DFT results

monoclinic Sr8Fe3N8 (space group C2/m, #12); DFT-r2SCAN (remark: the magnetic order is undecided); magnetic moment per atom 0.11 μ_B/atom
rhombohedral Zn5Se4S (space group R3m, #160); DFT-HSE06; computed energy gap 2.46 eV; vs lab value: ZnS0.2Se0.8 (P63mc): band gap = 2.84 eV (nanostructure, UV-vis absorption edge)
V2FeGe (space group Ama2), (211) surface; DFT-r2SCAN; specific surface energy 2.17 J m⁻²
rhombohedral Sr4BiO6 (space group R-3c, #167); DFT-r2SCAN; computed energy gap 0.00 eV
tetragonal Mg2Ir5ZnB2 (space group P4/mbm, #127); DFT-r2SCAN; elongation of the equilibrium crystal shape 1.14; ECS flatness 1; percentage area of the main crystallographic form in the equilibrium habit 38 %; ⟨γ⟩_Wulff 2.138 J m⁻²; energy of formation for a particle 5 nanometres in size -0.289 eV/atom; equilibrium morphology sphericity 0.95
tetragonal Ba7ZnW8O32 (space group I-4, #82), no spin; B3LYP; ΔE_f -2.77 eV/atom
CsAgZrTe3 (space group P21/m); DFT-HSE06; computed energy gap 0.68 eV
orthorhombic K2NaFeO3 (space group Cmme, #67), (111) surface plane; DFT-r2SCAN; ionization energy 2.21 eV
orthorhombic MnRh6In5 (space group Cmmm, #65); DFT-r2SCAN; G 73 GPa; modulus of elasticity in tension 192 GPa
cubic antiperovskite Ca3BiN, (110) surface plane; r2SCAN+rVV10; ionization energy 2.04 eV
trigonal Ti3NbIn2N2 (space group P3m1, #156); DFT (LDA); ΔE_f -1.22 eV/atom
orthorhombic CsCdInF6 (space group Imma, #74); DFT-r2SCAN; ΔE_f -2.77 eV/atom
orthorhombic Mg2WO5 (space group Cmcm, #63), (110) surface plane; DFT-r2SCAN; ionization energy 6.66 eV
monoclinic ScHfN2 (space group C2/m, #12); DFT-r2SCAN; ΔE_f -2.11 eV/atom
cubic W2Co21B6 (space group Fm-3m, #225); DFT-r2SCAN; ΔE_f -0.13 eV/atom
tetragonal Y2CoGa8 (space group P4/mmm, #123), (001) surface plane; RPBE; RPBE E_ads(N2, molecular) -0.21 eV